Within AM05, Cs2Na2TiTe4 (C222) (remark: doubtful: it includes the strain energy of another functional's geometry) is found to have an enthalpy of formation of -0.9 eV atom⁻¹.
Within DFT-HSE06, Ni3Se4O2 (R3) (remark: doubtful: it includes the strain energy of another functional's geometry) is found to have a NiO2–NiSe2 mixing energy (P-3m1 endmembers as reference) of 110.1 meV per atom.
Within DFT-PBEsol, wurtzite gallium(III) phosphide (P63mc) (biaxial ε_∥ = +0.75%, (10-10) plane) is found to have a strain energy per atom of 1.295 meV per atom and an average of the two in-plane principal stresses (tension taken as positive) of 1.363 GPa.
ordered Ca2SiSe0.5S3.5 (Pm) was studied in r²SCAN+D3(BJ), where its average high-frequency dielectric constant equals 4.736 and its directionally averaged long-wavelength refractive index equals 2.176.
Within OFR2, ordered Sr0.5Ca1.5Li (P4mm) is found to have a calculated electronic band gap of 0.0 eV.
Within r²SCAN+SOC, Zr4CN3 (Pm) is found to have a near-Fermi-level density of states (DOS, window half-width ≈ 0.2 eV) of 0.364 states/eV per atom.
B4PAsSb2 (R3m) (uniaxial [11-20] strain of -0.5%) was studied in v2-sregTM, where its calculated electronic band gap equals 0.5 eV.
Bi3O4Cl (P4/mmm) was studied in DFT-r2SCAN, where its average volume per atom equals 18 Å^3/atom. Experimentally, Bi3O4Cl (C2/c) has a volume of 18.66 Å³/atom (293 K, diffraction).
Within Hartree-Fock, Cd2Hg2SeS2Te (Pm) (-2% uniaxial strain along [010]) is found to have an average volume per atom of 31 Å^3/atom.
Within PBEsol+D3(BJ), SnHgK2Se4 (I-42m) (biaxial ε_∥ = +3%, (001) plane) is found to have a strain energy per atom of 7.627 meV per atom and an average of the two in-plane principal stresses (tension taken as positive) of 1.586 GPa.
Ta2Ti3Ir (R-3m) was studied in DFT-r2SCAN (remark: without LO-TO splitting), where its highest phonon wavenumber at q = 0 (without LO–TO splitting) equals 432 cm⁻¹.
TlTi2 (I4/mmm) was studied in HISS, where its average volume per atom equals 18 Å^3/atom.
Within PBEsol+D3, CuAu-ordered Ga0.5Al0.5As (P-4m2) (pressurized to 3 GPa) is found to have a calculated lowest direct band-gap energy E_dir of 1.174 eV.
Within mTASK, PbLaO2Br (I4mm) is found to have an electron band mass of 0.52 m_0.
Within DFT-r2SCAN, NbBiBa2O6 (R-3) (biaxial ε_∥ = +2%, (0001) plane) is found to have a calculated lowest direct band-gap energy E_dir of 2.462 eV. When NbBiBa2O6 (double perovskite, R-3) is measured, the smallest direct gap is 3.24 eV (film, UV-vis transmission and reflection).
Si2Ge3C (Imm2) was studied in DFT-r2SCAN, where its enthalpy of formation equals 0.3 eV atom⁻¹.
lanthanum indate (P63/mmc) was studied in mTASK, where its calculated electronic band gap equals 3.8 eV.
AlPd3 (Pm-3m) (in the Pd3In lattice) was studied in MACE-MPA-0 (machine-learned potential), where its lowest zone-centre optic mode frequency (negative when imaginary) equals 73.91 cm⁻¹.
ordered Cd0.25Mg0.75O (P-4m2) was studied in HSEsol+SOC, where its average volume per atom equals 13 Å^3/atom.
A15 SnMo3 (biaxial ε_∥ = -0.8%, (110) plane) was studied in DFT-r2SCAN, where its average volume per atom equals 16 Å^3/atom.
Within PET-MAD-S 1.6 (machine-learned potential), ordered CdS0.75Se0.25 (P3m1) is found to have a mean phonon thermal conductivity κ_ph at a temperature of 300 K of 5.873 W/(m·K), a phonon thermal conductivity κ_ph in the plane normal to c at 300 K of 6.803 W/(m·K), a phonon thermal conductivity along the c-axis at 300 K of 4.012 W/(m·K) and an isotopically pure lattice thermal conductivity κ_pure at 300 K, averaged over x, y and z of 6.046 W/(m·K).
AlB2P3 (P3m1) (pressurized to 8 GPa) was studied in SOGGA, where its lowest zone-centre optic mode frequency (negative when imaginary) equals 85.17 cm⁻¹.
Within PET-MAD-S 1.6 (machine-learned potential), ordered Mg0.5Zn0.5O (P-4m2) is found to have an average volume per atom of 12 Å^3/atom.
ScSi2TaO8 (I-4m2) was studied in DFT-r2SCAN, where its lowest zone-centre optic mode frequency (negative when imaginary) equals 142.3 cm⁻¹, its mean phonon thermal conductivity κ_ph at a temperature of 300 K equals 15.56 W/(m·K), its phonon thermal conductivity κ_ph in the plane normal to c at 300 K equals 14.98 W/(m·K), its phonon thermal conductivity along the c-axis at 300 K equals 16.72 W/(m·K) and its isotopically pure lattice thermal conductivity κ_pure at 300 K, averaged over x, y and z equals 15.59 W/(m·K).